(100) NiZnSb surface in F4̄3m, nonmagnetic calculation
functional: r²SCAN
work function: 4.33 eV

Pb3(BO3)2 in C2/m
functional: r²SCAN
shear modulus: 16 GPa
Young's modulus: 42 GPa

(111̄) Ca₂ZrO₄ surface in C2/m
functional: r²SCAN
surface energy: 0.65 J/m²

Sc₄PtGa₃ in Im3̄m
functional: r2SCAN, from the optical spectrum
plasma energy of the free electrons: 3.23 eV

NiGaGe in F-43m
functional: r²SCAN
net magnetic moment: 0.00 μB per atom

Ca₂In₂SeS₄ in P3̄m1, start: HSE06
functional: GW (G₀W₀@HSE06)
calculated band gap: 1.84 eV

(010) Ag₂ZnSiTe₃S surface in Cm
functional: r²SCAN
surface energy: 0.36 J/m²

Ni2V4O9 in Cc
functional: r2SCAN+U
volume: 9.9 Å³ per atom

scheelite-type calcium molybdate, nonmagnetic calculation
functional: r2SCAN0
formation energy: -2.70 eV per atom
observed: CaMoO4 (I41/a): formation enthalpy = -1546 kJ/mol, or -2.671 eV/atom (298 K, Kubaschewski's thermochemical tables)

PtVO₄ in I4₁md
functional: Boltzmann equation in r2SCAN
remark: without scattering by spins
ratio of the best direction's lattice thermal conductivity to the worst's at 300 K by the Boltzmann equation in r2SCAN: 1.58
lattice thermal conductivity in its worst direction at 300 K by the Boltzmann equation in r2SCAN: 19.20 W/(m K)
mean lattice thermal conductivity in r2SCAN at 300 K: 22.91 W/(m K)

CuGaTeS in Cc
functional: r²SCAN
lattice thermal conductivity along a at 300 K by the Boltzmann equation in r2SCAN: 8.15 W/(m K)
lattice thermal conductivity along b at 300 K by the Boltzmann equation in r2SCAN: 7.03 W/(m K)
lattice thermal conductivity along c at 300 K by the Boltzmann equation in r2SCAN: 8.81 W/(m K)
free path beyond which half of the heat is carried at 300 K by the Boltzmann equation in r2SCAN: 155.7 nm
mean lattice thermal conductivity with one isotope of each element at 300 K by the Boltzmann equation in r2SCAN: 8.23 W/(m K)
share of the heat-carrying phonons' scattering that is by four-phonon collisions at 300 K by the Boltzmann equation in r2SCAN: 11.8 %

GaHf3N2 in P63/mmc
functional: r²SCAN
density: 12.47 g/cm³
energy above competing phases: 51 meV/atom
cohesive energy: 6.73 eV/atom
states at Fermi level: 0.36 per eV per atom

NdZnAsO in P4/nmm
functional: Boltzmann equation in the hybrid HSE06
share of the lattice thermal conductivity that is tunnelling between modes at 300 K by the Boltzmann equation in HSE06: 1.96 %
ratio of the best direction's lattice thermal conductivity to the worst's at 300 K by the Boltzmann equation in HSE06: 2.76
lattice thermal conductivity in its worst direction at 300 K by the Boltzmann equation in HSE06: 2.86 W/(m K)
mean width of the phonons, as a share of their frequency, at 300 K by the Boltzmann equation in HSE06: 1.73 %
mean lattice thermal conductivity in HSE06 at 300 K: 6.2 W/(m K)

Sm₂AlS in Cmcm
functional: Boltzmann equation in r2SCAN
remark: without scattering by electrons; metallic, and in good metals electrons carry most of the heat; the lattice part leaves out scattering by electrons, so may be too high
ratio of the best direction's lattice thermal conductivity to the worst's at 300 K by the Boltzmann equation in r2SCAN: 1.95
lattice thermal conductivity in its worst direction at 300 K by the Boltzmann equation in r2SCAN: 5.22 W/(m K)
mean lattice thermal conductivity in r2SCAN at 300 K: 8 W/(m K)

GaSbO₃ in P2₁/c
functional: HSE
net magnetic moment: 0.00 μB per atom

double perovskite Cs₂AgAsCl₆
functional: HSE
calculated band gap: 2.06 eV